LiScTi2O6 (space group Pmc21), magnesium incorporated on the lithium sublattice, substitution level 1/4 / r2SCAN meta-GGA / length of lattice vector a 7.487 Å / unit-cell parameter b 5.105 Å / c 5.361 Å / average of the 4 shortest interatomic distances from the doping site 1.980 Å / volumetric strain based on volume per atom 0.942 %
Rb3AuI2 (space group I4/mmm) / SOGGA (remark: doubtful) / hole effective mass m_h* harmonically averaged over directions 2.052 mₑ
ZrRhGa (space group P-62m), Sc substituting for Zr, 16.7% Sc / HSEsol (remark: doubtful: the cell's symmetry or starting geometry may have kept it from a lower structure) / N(E) within ~0.4 eV of E_F 0.477 states/eV per atom
KTlO (space group C2/m), (010) surface plane, t_film = 5.4 Å / DFT (PBEsol) / E_vac − E_CBM 2.5 eV
BaNi2P2O8 (space group R-3) / DFT (PBEsol) (remark: not the ground state) / length of lattice vector a 4.772 Å / c 23.22 Å; vs experiment: a = 4.8, c = 23.273 Å (diffraction)
V2Fe3Si (space group P63/mmc) / MACE-MPA-0 (machine-learned potential) (remark: without LO-TO splitting) / highest-frequency Γ mode without LO–TO splitting 444 1/cm
CaRhSb2 (space group R3m), bismuth incorporated on the antimony sublattice (site 2 of 2), substitution level 1/16 / DFT (PBEsol) / N(E) within ~0.4 eV of E_F 0.425 states/eV per atom
CaRu2P2 (space group I4/mmm), Sr substituting for Ca, 1 in 5 / r2SCAN meta-GGA / N(E) within ~0.4 eV of E_F 0.286 states/eV per atom
ZnAl2Se3Te (space group P1), neutral vacancy on the aluminum sublattice (site 2 of 2), periodic cell with 35 atoms / WC / net μ_spin per cell 0.990 μB / maximum atom-resolved spin moment 0.379 μB
ordered PbSe0.375Te0.625 (space group P2/m) / r2SCAN+rVV10 / computed widest band gap in the vicinity of the Fermi level 0.680 eV / computed E_LUMO − E_HOMO 0.680 eV
B19 WIr (space group Pmma), (001) surface plane, t_film = 9.6 Å / LDA (VWN) (remark: doubtful: it includes the strain energy of another functional's geometry) / surface energy per unit area 3.0 J/m2
ZrPd2Cu (space group Pmmn), (100) surface, 4.6 Å film / HISS+SOC / computed energy gap 0.0 eV
YCuOSe (space group P4/nmm) / HSE06 hybrid DFT / length of lattice vector a 3.875 Å / c 8.782 Å / mass density 6.232 g/cm3 / average distance from each atom to its closest neighbor 2.373 Å / minimum distance between any two atoms 2.229 Å; vs experiment: a = 3.879, c = 8.731 Å (tetragonal layered LaCuOS-type, powder XRD)
BaCa2As2O8 (space group R-3), neutral As vacancy, 26-atom cell / SCAN+rVV10 / net μ_spin per cell 1.003 μB
AlIn2Ga3As2Sb4 (space group C222) / DFT (PBEsol) / N(E) within ~0.4 eV of E_F 0.392 states/eV per atom
Ag3PtAlGa (space group Pm) / MS-B86bl (remark: doubtful: it includes the strain energy of another functional's geometry) / E_form -0.3 eV atom⁻¹
Pt2Cu3Al4 (space group P2/m), neutral vacancy on the copper sublattice (next to 5 Al, 2 Cu and 3 Pt), 36 atoms per supercell, pure elements as reference / MACE-MPA-0 (machine-learned potential) / formation energy 0.4 eV
In5AlP5As (space group Cm), Se substituting for P (site 1 of 5), 1 in 15 / r2SCAN meta-GGA / computed widest band gap in the vicinity of the Fermi level 1.060 eV / computed E_LUMO − E_HOMO 0.000 eV
ZrCuAl (space group P-6m2), neutral Cu-on-Al antisite, 36-atom cell, from the pure elements / HSE06 hybrid DFT (remark: doubtful: it includes the strain energy of another functional's geometry) / formation energy 1.5 eV
VB2 (vanadium diboride) (space group P-3m1), tellurium incorporated on the boron sublattice, substitution level 1/36 / OFR2 (remark: doubtful: it includes the strain energy of another functional's geometry) / substitution energy 11.5 eV
Pt4Sn (space group I4/m), (101) surface plane, t_film = 10.2 Å / vdW-DF2 (remark: doubtful: it includes the strain energy of another functional's geometry) / surface energy per unit area 0.8 J/m2
Ta5Pt (space group Cmmm) / rMS-RPBEl / N(E) within ~0.2 eV of E_F 0.767 states/eV per atom
Pd5Cu4 (space group I4/mmm), (101) surface plane, t_film = 6.7 Å / r2SCAN+SOC (remark: doubtful: it includes the strain energy of another functional's geometry) / surface energy per unit area 1.7 J/m2
Co5Te6 (space group R-3), (10-11) surface, 5.4 Å film / PBEsol+DMFT / largest long-lived d-shell local moment in the paramagnetic state 0.468 μB / maximum instantaneous local moment of a d shell 1.483 μB / mass enhancement factor 1.634
Zr3AlC2 MAX phase (space group P63/mmc), Ca substituting for Zr (6-fold site), 1 in 18 / DFT (PBEsol) / substitution energy 3.7 eV
GeBiSbTe4 (space group P21/m) / optB88-vdW (remark: doubtful: it includes the strain energy of another functional's geometry) / E_form -0.2 eV atom⁻¹
TiCrIrZn (space group F-43m), (110) surface, 8.5 Å film / DFT-LDA / net magnetic moment μ 0.7 μB per atom
TiV3 (space group Fm-3m), magnesium incorporated on the titanium sublattice, substitution level 1/8 / AM05 (remark: doubtful: it includes the strain energy of another functional's geometry) / substitution energy 1.2 eV
Ga3Al3As4Sb2 (space group P3m1), neutral arsenic-on-antimony antisite (next to 3 Al and 1 Ga), periodic cell with 48 atoms / DFT-LDA / computed E_LUMO − E_HOMO 0.000 eV
Ti2VPtN (space group Cmmm) / HSE06 hybrid DFT / computed energy gap 0.0 eV
TaAsTe (space group Immm), (100) surface plane, t_film = 3.6 Å / vdW-DF-C09 / vacuum work function 4.3 eV
Zr2TiNbN4 (space group P4mm) / r2SCAN+SOC / N(E) within ~0.2 eV of E_F 0.356 states/eV per atom